Simulation summary

MACE-MPA-0 (machine-learned potential) gives CrMo$_{3}$Fe$_{2}$ (Amm2) a formation energy of 0.11 eV/atom.
N12 predicts that the (110) surface plane of CoPtCu (I4mm) (11.3 Å film) has a density of states within about 0.2 eV of the Fermi level of 1.022 states/eV per atom, a spin polarisation near the Fermi level of -65.69 % and a largest spin moment on one atom of 1.760 μB.
HSE06 predicts that KCuZrSe$_{3}$ (Cmcm) has a calculated widest gap near the Fermi level of 1.012 eV and a calculated gap between filled and empty levels of 1.012 eV. When KCuZrSe3 (Cmcm) is measured, the band gap is 0.9 eV (powder, diffuse reflectance).
PBEsol predicts that the (001) surface of Sc3Te4 (C2/m) (18.8 Å film) has a surface energy of 1.00 J/m2.
r2SCAN predicts that a neutral Nb antisite on the Mo site (8-fold site) in Nb$_{5}$Mo$_{4}$Al (P4/mmm) (40-atom cell, from the pure elements) has a formation energy of 0.27 eV.
SevenNet-0 (machine-learned potential) predicts that Ga substituting for Mn (11-fold site) in Mn2Ge (P63/mmc) (1 in 24) has a substitution energy of 0.48 eV.
r2SCAN gives the (11$\bar{2}$0) surface plane of MgCdZn$_{2}$Te$_{4}$ (R3m) (8.8 Å film) a surface energy of 0.29 J/m2.
HSE06 gives the (010) surface plane of Fe$_{2}$CoNi$_{3}$ (Cmmm) (5.2 Å film) (remark: doubtful) a spin polarisation near the Fermi level of -30.50 %.
HSE06 predicts that the (101) surface plane of RhCo (P4/mmm) (10.5 Å film) (remark: doubtful: the run may have ended in a false, metastable or unconverged electronic or spin state) has a work function of 4.72 eV.
HSE06 gives Ag substituting for Zn in Sc4CoZnGa2 (R-3m) (1 in 4) a density of states within about 0.4 eV of the Fermi level of 0.370 states/eV per atom, a spin polarisation near the Fermi level of -5.74 %, a net spin moment of the cell of 3.417 μB and a largest spin moment on one atom of 1.902 μB.
LDA predicts that FeRhSe$_{2}$ (P$\bar{4}$m2) (remark: doubtful: it includes the strain energy of another functional's geometry) has a formation energy of -0.23 eV/atom.
PBEsol gives the (11$\bar{2}$0) surface plane of HfAuIn (P$\bar{6}$m2) (11.7 Å film) a surface energy of 1.39 J/m2.
r2SCAN gives Co$_{2}$Pd$_{2}$Ni$_{5}$ (C2/m) a longitudinal speed of sound in a polycrystal of 5.659 km/s, a transverse speed of sound in a polycrystal of 2.883 km/s and an elastic Debye temperature of 424.4 K.
r2SCAN gives Al substituting for Ga (next to 4 Sb) in Ga2AsSb (P3m1) (1 in 16) a substitution energy of -0.01 eV.
optB86b-vdW predicts that V$_{2}$W$_{6}$CN$_{7}$ (P3m1) has a density of states within about 0.4 eV of the Fermi level of 0.448 states/eV per atom.
HSE06 gives Ru$_{5}$Sn$_{7}$ (I4mm) a density of states within about 0.4 eV of the Fermi level of 0.527 states/eV per atom.
HSE06+D3(BJ) predicts that a S dopant on a Se site (3-fold site) in In$_{3}$Se$_{4}$ (R$\bar{3}$m) (1 in 16) has a density of states within about 0.4 eV of the Fermi level of 0.144 states/eV per atom.
HSE06 gives Ru$_{2}$Al$_{3}$ (I4/mmm) a density of states within about 0.4 eV of the Fermi level of 0.199 states/eV per atom.
MS-PBEl gives the (001) surface plane of LaCo$_{4}$B$_{4}$ (P4$_{2}$/n) (7.5 Å film) a calculated band gap of 0.00 eV.
r2SCAN predicts that a neutral Bi-site vacancy in Ra$_{2}$CdBi$_{2}$ (Ibam) (30-atom cell) has a largest shift of a host atom of 0.464 Å.
PBEsol predicts that the (100) surface plane of RuZn$_{3}$ (I4/mmm) (7.4 Å film) has a surface energy of 1.91 J/m2.
SOGGA gives CoNi$_{2}$Al$_{4}$ (C2/m) (remark: doubtful: it includes the strain energy of another functional's geometry) a formation energy of -0.51 eV/atom.
EAM (force field) gives W$_{2}$Al (P$\bar{3}$m1) (remark: without LO-TO splitting) a highest zone-center phonon frequency of 298 cm-1.
MS-B86bl predicts that the (100) surface plane of neptunium (Np) (P4/nmm) (6.8 Å film) has a work function of 3.34 eV.
PET-MAD-S 1.6 (machine-learned potential) gives an Al dopant on a Zn site (site 1 of 4) in BeZn$_{7}$Te$_{8}$ (Amm2) (1 in 14) a substitution energy of 0.30 eV.
HISS predicts that the (11-20) surface of LiSrP (P-6m2) (10.6 Å film) has a calculated smallest direct gap of 1.149 eV.
HSE06 gives a F dopant on an O site (site 3 of 3) in MgY$_{2}$HfO$_{6}$ (P2$_{1}$/c) (1 in 24) a substitution energy of 2.02 eV.
PBEsol gives a neutral B interstitial defect in ScZnIn$_{2}$ (P4/mmm) (32-atom cell, from the pure elements) (remark: doubtful) a formation energy of 1.59 eV.
r2SCAN predicts that Sc2Rh4ZnGe (C2/m) has a lattice constant a of 7.562 Å, a lattice constant b of 4.368 Å, a lattice constant c of 7.566 Å, a density of 9.012 g/cm³, a mean distance to the nearest neighbour of 2.653 Å and a mean distance from Ge to its 8 nearest neighbours of 2.655 Å.
r2SCAN gives Sc$_{5}$ZrAg$_{4}$ (P4/mmm) a volume of 20.7 Å³/atom.
r2SCAN predicts that wurtzite-stannite Ag$_{2}$HgSnSe$_{4}$ has a lattice constant a of 8.469 Å, a lattice constant b of 7.499 Å and a lattice constant c of 7.103 Å. Measurements on it find a = 8.461, b = 7.34, c = 6.99 Å (diffraction, on the paper's own axes).
PBEsol predicts that V$_{4}$GaSiN$_{2}$ (P$\bar{6}$m2) has a density of states within about 0.4 eV of the Fermi level of 0.754 states/eV per atom.